- FeIr₃ (Pm3̄m), +2.25% biaxial strain in the (111) plane: PBEsol+SOC N(E) within ~0.4 eV of EF 1.109 states/eV per atom, largest local spin magnetic moment μ_spin 2.481 μB, largest magnitude of the atomic orbital moment μL 0.086 μB
- C₄H₆I₂N₂Zn (Cmcm): HSE06+D3 average volume per atom 17.7 A^3/atom [measured: volume = 17.37 Å³/atom (220 K, diffraction)]
- Fe6Co (R-3m), at 3 GPa: GGA-PBEsol dilatation ΔV/V -1.382 %
- LaYO₃ (Imma), +2% biaxial strain in the (100) plane, other dimensions held: GGA-PBEsol hole effective mass (harmonic mean over directions) 1.059 mₑ, strain energy Es 12.03 meV atom⁻¹, direction-averaged in-plane stress σip (positive for tension) 6.389 GPa